- Cd3S2Se in P3m1: r2SCAN cell parameter a 4.214 angstrom, lattice parameter c 10.34 angstrom
- WTaO₄ in Cmmm: LDA (remark: doubtful: the cell's symmetry or starting geometry may have kept it from a lower structure) cell parameter a 6.968 angstrom, cell length b 7.009 angstrom, lattice parameter c 2.744 angstrom
- gahnite (zinc aluminate), neutral H interstitial (Hᵢ), 28-atom supercell: PBE max. displacement of host atoms 0.038 angstrom
- CrTiN₂ in P4/mmm: SevenNet-0 (machine-learned potential) incompressibility 319 GPa
- fluorite-type Ga₂Au, (111)-oriented surface, 7.2 Å thick layer: PBE mean nearest-neighbour distance 2.672 angstrom, film thickness measured between the outermost atomic centers 5.243 angstrom, minimum interatomic distance 2.660 angstrom
- ScSi2TaO8 in I-4m2, Ge substituting for Si (site 1 of 2), 1 in 6: r2SCAN calculated max. energy gap near EF 4.092 eV, calculated HOMO-LUMO gap 4.092 eV
- Sc6InN7 in Immm, neutral Sc vacancy (site 3 of 3), 28-atom cell: PBE average outward displacement of the defect's nearest neighbors 0.154 angstrom, max. displacement of host atoms 0.162 angstrom
- In₂RuLi in Fm3̄m: PBE (remark: doubtful: it includes the strain energy of another functional's geometry) E_form -0.1 eV/atom
- Cd4ZnTe5 in R3m, (11-20) surface, 6.8 Å film: optB88-vdW E_vac − E_CBM 3.8 eV
- Ta₂HfC₃ in Immm: PBEsol electronic density of states near the Fermi level (within about 0.4 eV) 0.275 states/eV per atom
- D023 zirconium trialuminide: PBEsol electronic density of states near the Fermi level (within about 0.4 eV) 0.270 states/eV per atom
- IrAsI in P3m1: PBE+D3(BJ) E_form -0.1 eV/atom
- tin dioxide in P6₃mc: rev-vdW-DF2 average electron effective mass 0.24 mₑ [experiment: SnO2 (P42/mnm): electron mass = 0.3 m_e (density-of-states)]
- Fe₂BaS₄ in P6₃, Zn-on-Fe substitution (ZnFe), 1/8 substitution: LDA M_tot per cell 4 μB, highest spin magnetic moment among all atomic sites 2.686 μB
- SnSi2CGe2 in Imm2, (100) surface, 7.7 Å film: PBE (remark: doubtful) electronic density of states near the Fermi level (within about 0.2 eV) 0.224 states/eV per atom
- InGa5S6, sheet: PBEsol (remark: doubtful) mean nearest-neighbour distance 2.342 angstrom
- Ga5As3Sb2 in Cm, neutral Sb vacancy (site 2 of 2), 30-atom cell, from the pure elements: PBEsol (remark: doubtful) ΔEf 2.4 eV
- Pt₃Te₅Se in R3, neutral Se on the Te site (SeTe) (site 1 of 3), 36-atom supercell, referenced to the pure elements: PBE ΔEf 0.1 eV
- BaNaP in P6̄2m, (101̄0)-oriented surface, 6.8 Å thick layer: PBEsol γ_surf 0.6 J m-2
- MoWS₂Se₂ in P3m1, Te-on-S substitution (TeS) (next to 3 W), 1/8 substitution: PET-MAD-S 1.6+D3(BJ) (machine-learned potential) substitution energy 1.4 eV
- Ta3NbN4O4 in Cm: revTPSS (remark: doubtful: it includes the strain energy of another functional's geometry) E_form -1.8 eV/atom
- strontium digermanide in P3̄m1, neutral N interstitial (Nᵢ), supercell size: 27 atoms, chemical potential limit: Sr-rich: r2SCAN (remark: doubtful: it includes the strain energy of another functional's geometry) ΔEf 0.6 eV
- Ge2Bi3SbTe8 in Pm, sheet, 2 layers: rev-vdW-DF2 (remark: doubtful) E_vac − E_CBM 4.4 eV
- WC-type niobium nitride, (112̄0)-oriented surface, 8.9 Å thick layer: LDA vacuum work function 4.3 eV [experiment: NbN (phase not stated): work function = 3.92 eV]
- Ga₃P₂As in Imm2, (010)-oriented surface, 5.8 Å thick layer: PET-MAD-S 1.6+D3(BJ) (machine-learned potential) γ_surf 1.1 J m-2
- chalcopyrite silver indium selenide in I4̄2d, (110)-oriented surface, 8.8 Å thick layer: PBEsol (remark: doubtful: it includes the strain energy of another functional's geometry) γ_surf 0.4 J m-2
- silver nitrite in Imm2: r2SCAN+D3(BJ) cell parameter a 3.202 angstrom, cell length b 6.358 angstrom, lattice parameter c 5.120 angstrom [experiment: a = 3.528, b = 6.172, c = 5.181 Å (diffraction, on the paper's own axes)]
- TiO2, (100) film, about 9 Å thick, with S for the outermost O: PBE ionisation energy 6.3 eV
- zirconium disulfide, neutral Zr vacancy (VZr) in a sheet, S-rich, in-plane εxx = εyy = -0.75%, 36 atoms per cell: LDA (remark: doubtful: it includes the strain energy of another functional's geometry) ΔEf 4.6 eV
- TaMoCN in P3m1: PBEsol average volume per atom 10 Å³ per atom
- WTi in Cmmm, (010)-oriented surface, 4.5 Å thick layer: PBEsol γ_surf 2.7 J m-2
- AgAu₅ in C2/m, (110)-oriented surface, 10.9 Å thick layer: r2SCAN vacuum work function 4.8 eV